First-principles data

Compound; Space group; System; expt.; Method; Result
rutile MgF2; P42/mnm; -; a = 4.623, c = 3.052 Å (tetragonal, 298 K), density 3.18 g/cm³ (Irtran 1); PBEsol; "unit-cell edge length a 4.625 angstrom; lattice constant c 3.055 angstrom; crystal density 3.166 g/cm3; average nearest-neighbor distance 1.984 angstrom"
tetragonal Al4 As1 Sb3; P-4m2; -; -; PBEsol; "unit-cell edge length a 4.282 angstrom; lattice constant c 12.06 angstrom; crystal density 4.116 g/cm3; average nearest-neighbor distance 2.603 angstrom"
Ba2N; R-3m; +1.2% biaxial strain in the (0001) plane; unstrained Ba2N (R-3m): a = 4.029, c = 22.425 Å (293 K, diffraction); r2SCAN; "unit-cell edge length a 4.061 angstrom; lattice constant c 22.88 angstrom; crystal density 4.400 g/cm3; average nearest-neighbor distance 2.771 angstrom; shortest center-to-vertex distance in the N coordination polyhedron 2.771 angstrom; maximum first-shell bond length around nitrogen 2.771 angstrom"
NaCl-type SrS; -; +1.5% isotropic strain within the (111) plane; unstrained SrS (Fm-3m): a = 6.02 Å (298 K), density 3.643 g/cm³; PBEsol; "unit-cell edge length a 6.004 angstrom; crystal density 3.675 g/cm3; average nearest-neighbor distance 3.002 angstrom; shortest center-to-vertex distance in the S coordination polyhedron 3.002 angstrom; maximum first-shell bond length around sulfur 3.002 angstrom; strain component in the direction normal to (111) -1.229 %"
tetragonal Ir1 La1 Si3; I4mm; +1% isotropic strain within the (001) plane; unstrained Ir1 La1 Si3 (I4mm): a = 4.282, c = 9.838 Å (diffraction); PBEsol; "unit-cell edge length a 4.297 angstrom; lattice constant c 9.738 angstrom; crystal density 7.671 g/cm3; average nearest-neighbor distance 2.533 angstrom; shortest center-to-vertex distance in the Si coordination polyhedron 2.365 angstrom; maximum first-shell bond length around silicon 2.598 angstrom"
3R-AgInO2; -; +3.6% isotropic strain within the (0001) plane; unstrained AgInO2 (3-layer polytype, R-3m): a = 3.277, c = 18.887 Å (powder XRD); PBEsol; "unit-cell edge length a 3.404 angstrom; lattice constant c 18.43 angstrom; crystal density 6.861 g/cm3; average nearest-neighbor distance 2.094 angstrom; shortest center-to-vertex distance in the Ag coordination polyhedron 2.054 angstrom; maximum first-shell bond length around silver 2.054 angstrom"
cubic CsO4Cl; -; -; "a = 8 Å (H0_5, high-temperature cubic form, above 230 C); CsO4Cl (H0_2, Pnma): density 3.327 g/cm³"; r2SCAN; "unit-cell edge length a 7.865 angstrom; crystal density 3.172 g/cm3; average nearest-neighbor distance 1.760 angstrom"
Heusler ScPt2In; -; -; -; r2SCAN; "unit-cell edge length a 6.556 angstrom; crystal density 12.96 g/cm3; average nearest-neighbor distance 2.839 angstrom"